Computed values

r2SCAN gives Nb₂Hf₂C₃N (#47) a volume of 11.7 Å³/atom. HSE06 gives MoSi2-type Ti2Pd (I4/mmm) a volume of 15.9 Å³/atom. Experiment gives it a volume of 16.00 Å³/atom (diffraction). PBEsol gives BeCdSSe (R3m) a volume of 20.5 Å³/atom. PBEsol gives Zn₃CdO₄ (#115) a volume of 12.7 Å³/atom. r2SCAN gives BeMgGe₂P₄ (#82) (+2% (110) biaxial strain) a volume of 20.3 Å³/atom. SG4 gives InRu₃V₂ (#123) a volume of 14.2 Å³/atom. AM05 gives BaPdCuGa (R3m) (+1.5% biaxial strain in the (0001) plane) a volume of 23.3 Å³/atom. r2SCAN predicts that CuPdAsS (#129) has a volume of 20.7 Å³/atom. optB88-vdW predicts that NaK₃N₄F₂ (#8) has a volume of 16.7 Å³/atom. WC predicts that Al₂Zn₂La (#123) has a volume of 19.3 Å³/atom. Measurements on Al2Zn2La (I4/mmm) find a volume of 20.29 Å³/atom (diffraction). r2SCAN predicts that InPS₄ (#82) (+0.5% uniaxial strain parallel to [001]) has a volume of 24.9 Å³/atom. When unstrained InPS4 (I-4) is measured, the volume is 23.87 Å³/atom (diffraction). rVV10 predicts that Be₃SO₂ (#36) has a volume of 9.2 Å³/atom. LDA predicts that Al₃InAs₄ (#6) has a volume of 23.5 Å³/atom. optB88-vdW predicts that TaHf₂Se₃Te₃ (#156) (-1.5% (0001) biaxial strain) has a volume of 26.9 Å³/atom. rVV10 gives PNO₂F₆ (#12) (at a pressure of 2 GPa) a volume of 11.0 Å³/atom. HSE06+D3 predicts that Al₃As₃Si₃Se₂S (#157) has a volume of 23.8 Å³/atom. MS-B86bl predicts that TiW (#227) has a volume of 16.0 Å³/atom. r2SCAN predicts that HgZn4Se2Te3 (R3m) has a volume of 27.5 Å³/atom. PBEsol gives Pt₆TiAl (#123) a volume of 14.7 Å³/atom. PET-OMat-S (machine-learned potential) gives Y6In2GaP3 (C2/m) (-0.5% biaxial strain in the (010) plane) a volume of 25.5 Å³/atom. r2SCAN gives CuSn (#191) a volume of 19.1 Å³/atom. When CuSn (P63/mmc) is measured, the volume is 19.33 Å³/atom (diffraction). LDA predicts that Pd (Fm-3m) (-0.75% biaxial strain in the (111) plane) has a volume of 14.0 Å³/atom. Measurements on unstrained Pd (Fm-3m) find a volume of 14.75 Å³/atom (diffraction). HSE06 gives HfTi2Au (P4/mmm) a volume of 18.4 Å³/atom. N12-SX gives BaCaS2 (R-3m) a volume of 27.7 Å³/atom. r²SCAN+D3(BJ)-ATM predicts that 1T-titanium disulfide (#164) has a volume of 19.3 Å³/atom. In experiments on TiS2 (P-3m1), the volume is 18.96 Å³/atom (diffraction). HSE12s gives GaWS₄ (#12) a volume of 19.2 Å³/atom. SCAN+rVV10 gives Sc₃LaS₄ (#221) a volume of 19.9 Å³/atom. r2SCAN gives CdSr₂Si (#38) a volume of 31.9 Å³/atom. HSE06 gives RuSc₂PbO₆ (#146) a volume of 12.6 Å³/atom. LDA gives Nb2MnRu (Fm-3m) a volume of 14.3 Å³/atom. PBEsol gives Ga2SbBi (I-42d) a volume of 30.1 Å³/atom. r²SCAN+rVV10 predicts that CoMnZrGe (#216) has a volume of 13.4 Å³/atom.